DFT results

Q: What does DFT-r2SCAN give for monoclinic InAg₂AsS₄ in C2, #5?
A: The lattice constant a is 8.327 Å, the unit-cell parameter b is 11.32 Å, the cell length c is 5.889 Å, the crystal density is 4.514 g/cc and the avg. NN distance rNN is 2.500 Å.

Task: estimate the DFT-PBEsol result for orthorhombic AuLaOS in Cmme, #67.
Answer: lattice constant a 5.793 Å, unit-cell parameter b 5.794 Å, cell length c 8.950 Å, crystal density 8.489 g/cc and avg. NN distance rNN 2.364 Å

Task: estimate the r²SCAN+D3(BJ) result for gamma-SeO₂ (-2% equibiaxial strain in (001)).
Answer: lattice constant a 4.982 Å, unit-cell parameter b 4.400 Å, cell length c 15.05 Å, crystal density 4.469 g/cc, avg. NN distance rNN 1.691 Å and shortest O nearest-neighbour distance 1.635 Å
When unstrained SeO2 (downeyite, P42/mbc) is measured, the density is 4.161 g/cm³ (X-ray).

Task: estimate the DFT-r2SCAN result for monoclinic IrZnLa₂O₆ in P2₁/c, #14 (at 2.5 GPa).
Answer: lattice constant a 5.566 Å, unit-cell parameter b 5.707 Å, cell length c 9.599 Å, crystal density 8.405 g/cc, avg. NN distance rNN 2.099 Å and shortest La nearest-neighbour distance 2.395 Å
When IrZnLa2O6 (P21/c) is measured, a = 5.59, b = 5.698 Å (powder XRD, on the paper's own axes).

Q: What does r²SCAN+D3(BJ) give for monoclinic C₄H₃Cl₂NS in P2₁/c, #14 (at 6 GPa)?
A: The lattice constant a is 3.685 Å, the unit-cell parameter b is 15.64 Å, the cell length c is 8.593 Å, the crystal density is 2.254 g/cc, the avg. NN distance rNN is 1.323 Å and the shortest N nearest-neighbour distance is 1.295 Å.
Experiment gives C4H3Cl2NS (P21/c) a = 4.243, b = 17.151, c = 9.164 Å (single crystal, 293 K, single-crystal X-ray diffraction, on the paper's own axes).

Q: What does HSE06+D3 give for C10H7F2N3O in P-1 (at 1 GPa)?
A: The lattice constant a is 4.624 Å, the unit-cell parameter b is 9.597 Å, the cell length c is 10.30 Å, the crystal density is 1.690 g/cc, the avg. NN distance rNN is 1.185 Å and the shortest N nearest-neighbour distance is 1.317 Å.

Task: estimate the DFT-r2SCAN result for InGa6As3Sb4 in R3m.
Answer: lattice constant a 4.246 Å, cell length c 72.98 Å, crystal density 5.443 g/cc and avg. NN distance rNN 2.565 Å

Task: estimate the r²SCAN+D3(BJ) result for monoclinic Pt₃TaSe₈ in C2/m, #12.
Answer: lattice constant a 23.61 Å, unit-cell parameter b 3.675 Å, cell length c 6.365 Å, crystal density 8.728 g/cc, avg. NN distance rNN 2.527 Å and angle between the a and c axes of the conventional cell 105.6 deg

Task: estimate the DFT-r2SCAN result for D019 Ir₃Mo.
Answer: lattice constant a 5.512 Å, cell length c 4.395 Å, crystal density 19.32 g/cc and avg. NN distance rNN 2.712 Å
Experimentally, Ir3Mo (P63/mmc) has a = 5.487, c = 4.385 Å (MgCd3 type).

Task: estimate the DFT-r2SCAN result for Ba2Cu2AsSbF2 in P4mm.
Answer: lattice constant a 4.326 Å, cell length c 9.262 Å, crystal density 6.096 g/cc, avg. NN distance rNN 2.564 Å, shortest F nearest-neighbour distance 2.629 Å and distance from fluorine to the furthest atom in its first coordination sphere 2.661 Å

Task: estimate the DFT-r2SCAN result for 4H-Ge ([0001] axis strained uniaxially by +3%).
Answer: lattice constant a 3.992 Å, cell length c 13.54 Å, crystal density 5.164 g/cc, avg. NN distance rNN 2.464 Å, shortest Ge nearest-neighbour distance 2.464 Å and distance from germanium to the furthest atom in its first coordination sphere 2.525 Å
In experiments on unstrained Ge (4-layer polytype, P63/mmc), a = 3.99, c = 13.107 Å (powder X-ray diffraction refinement). In experiments on unstrained Ge (Fd-3m), the density is 5.323 g/cm³ (at STP).

Q: What does DFT-r2SCAN give for monoclinic Mg₄CaSr₅Ba₆ in C2/m, #12 (+1% equibiaxial strain in (010))?
A: The lattice constant a is 8.581 Å, the unit-cell parameter b is 21.74 Å, the cell length c is 8.581 Å, the crystal density is 2.904 g/cc, the avg. NN distance rNN is 3.820 Å and the shortest Mg nearest-neighbour distance is 3.643 Å.

Task: estimate the DFT-r2SCAN result for rhombohedral Cu₂BaSi in R3m, #160.
Answer: lattice constant a 4.150 Å, cell length c 17.40 Å, crystal density 5.614 g/cc and avg. NN distance rNN 2.607 Å

Q: What does HSE06+D3 give for WCl6 in R-3 (at 3 GPa)?
A: The lattice constant a is 5.863 Å, the cell length c is 16.12 Å, the crystal density is 4.115 g/cc, the avg. NN distance rNN is 2.269 Å, the shortest Cl nearest-neighbour distance is 2.269 Å and the distance from chlorine to the furthest atom in its first coordination sphere is 2.269 Å.
Measurements on WCl6 (R-3) at ambient pressure find a density of 3.52 g/cm³ (288 to 298 K). Measurements on WCl6 (α, R-3) at ambient pressure find a = 6.1, c = 16.71 Å.

Task: estimate the DFT-r2SCAN result for tetragonal Ga₂Y₂Ge₂N in I4/mmm, #139.
Answer: lattice constant a 4.267 Å, cell length c 14.45 Å, crystal density 6.012 g/cc, avg. NN distance rNN 2.383 Å, shortest Y nearest-neighbour distance 2.288 Å and distance from yttrium to the furthest atom in its first coordination sphere 2.288 Å

Q: What does DFT-r2SCAN give for monoclinic Ga₄CaO₇ in C2/c, #15 ([100] axis strained uniaxially by +1.6%)?
A: The lattice constant a is 13.37 Å, the unit-cell parameter b is 9.099 Å, the cell length c is 5.625 Å, the crystal density is 4.341 g/cc, the avg. NN distance rNN is 1.874 Å and the shortest Ca nearest-neighbour distance is 2.328 Å.